DFT results

ordered AgMg0.5Hg0.5F3 (R-3)
functional: PBEsol
atomic volume: 14 Å^3/atom

Ta6NiPt3 (Amm2), -0.75% biaxial strain in the (100) plane
functional: HSE06
DOS near E_F (about ±0.2 eV): 0.595 states/eV per atom
E(ε) − E(0): 2.579 meV per atom
average in-plane stress (tensile positive): -3.116 GPa

LiRhPdZn (F-43m)
functional: PET-OMAD-S (machine-learned potential)
polycrystalline longitudinal elastic wave velocity v_l: 4.772 km/s
S-wave velocity of the polycrystalline material: 2.386 km/s
Debye temperature from elastic wave velocities: 339.9 K

MnPtO3 (R-3)
functional: PBEsol
minimum optical phonon frequency ω_min at the Γ point (imaginary modes negative): 130.4 cm⁻¹

Sc2AlN3 (P2/m)
functional: HSEsol
calculated lowest direct bandgap: 1.334 eV

RbTlI2 (R3m)
functional: PBEsol
E_form: -1.2 eV/atom

Sc6Al2NO (Fm-3m)
functional: PBEsol
DOS near E_F (about ±0.2 eV): 0.530 states/eV per atom
G_Hill: 85.55 GPa
Young's modulus E in the Hill approximation: 204.9 GPa
elastic tensor component C11: 229.1 GPa
elastic tensor component C12: 54.77 GPa
elastic tensor component C44: 84.48 GPa

CsCuCdSe2 (Cmme)
functional: LDA
electron effective mass: 0.25 m_0

GeSi2 (P-3m1), +3% biaxial strain in the (0001) plane, other dimensions held
functional: r2SCAN
mean nearest-neighbour distance: 2.405 Å
shortest Ge–neighbor distance in the first coordination shell: 2.427 Å
distance from germanium to the furthest atom in its first coordination sphere: 2.448 Å

Mg4Sc4ZnNi (Cmmm)
functional: LDA
calculated band gap: 0.0 eV

Sc3Ti3Ru2Al4 (I4/mmm)
functional: HSE06
calculated band gap: 0.0 eV

In3RhGa2 (Immm)
functional: HSE06
DOS near E_F (about ±0.2 eV): 0.309 states/eV per atom

Ga6PSb5 (Pmm2)
functional: PBEsol
minimum optical phonon frequency ω_min at the Γ point (imaginary modes negative): 43.38 cm⁻¹
isotropic average of the lattice thermal conductivity tensor at room temperature: 14.10 W/(m·K)
orientation-averaged phonon thermal conductivity at room temperature for isotopically pure material: 14.31 W/(m·K)

Na3MnH6 (R-3)
functional: AM05
highest spin moment of any atom: 2.125 Bohr magnetons

Pt2CuAl4 (P4/mmm)
functional: OFR2
remark: doubtful: it includes the strain energy of another functional's geometry
E_form: -0.8 eV/atom

Mo5Pt3 (Cmmm)
functional: HSE06
atomic volume: 15 Å^3/atom

LiBa2RuO6 (Fm-3m)
functional: r2SCAN+rVV10
DOS near E_F (about ±0.2 eV): 0.570 states/eV per atom

SrAgSCl (P4/nmm), +2.4% uniaxial strain along [001]
functional: r2SCAN
atomic volume: 23 Å^3/atom

CaHN (I4mm)
functional: DD-RSH-CAM
calculated band gap: 4.3 eV

ordered Sc0.25In0.5Al0.25N (R-3m), +3.6% biaxial strain in the (0001) plane
functional: LDA
atomic volume: 12 Å^3/atom

Hf2Ta2CN (Cmmm)
functional: HSE06
calculated band gap: 0.0 eV

HfZrTiS6 (P3m1)
functional: vdW-DF3-opt2
calculated band gap: 0.3 eV

CaY2SnO6 (R3), +1.5% biaxial strain in the (10-10) plane
functional: LMBJ
calculated band gap: 5.6 eV

ordered In0.2Ga0.2Al0.6N (R3m), +3% biaxial strain in the (0001) plane, other dimensions held
functional: CAM-B3LYP
remark: doubtful: the k-mesh, or the interpolation on it, may be too coarse
calculated band gap: 6.2 eV

GaPbIO6 (P312), +1% biaxial strain in the (0001) plane
functional: GW (G₀W₀@HSE06)
calculated band gap: 4.3 eV

yttrium indium oxide (YInO3) (Pnma), -0.8% biaxial strain in the (010) plane
functional: PBEsol
remark: without LO-TO splitting
highest-frequency Γ mode without LO–TO splitting: 628 cm⁻¹
observed: unstrained YInO3 (P63cm): highest zone-centre phonon 611 cm⁻¹ (powder, 295 K, Raman)

Hf2PdSi2 (Immm)
functional: r2SCAN
E_form: -0.9 eV/atom

MgFeNi2C (P4/mmm), -1% uniaxial strain along [100]
functional: PBEsol
net magnetization: 0.0 Bohr magnetons per atom

Ni3RhSi8 (Pm-3m)
functional: PBEsol
S-wave velocity of the polycrystalline material: 3.510 km/s
Debye temperature from elastic wave velocities: 493.0 K

Au2AgNiIn2 (P-4m2)
functional: HSE06
remark: without LO-TO splitting
highest-frequency Γ mode without LO–TO splitting: 165 cm⁻¹

delafossite ScCuO2 (R-3m), +1.5% biaxial strain in the (11-20) plane
functional: HSE06
remark: without LO-TO splitting
highest-frequency Γ mode without LO–TO splitting: 674 cm⁻¹

Al3PAsSb (C222), -3% uniaxial strain along [010]
functional: r2SCAN
distance from antimony to the furthest atom in its first coordination sphere: 2.613 Å
average lateral strain: 1.009 %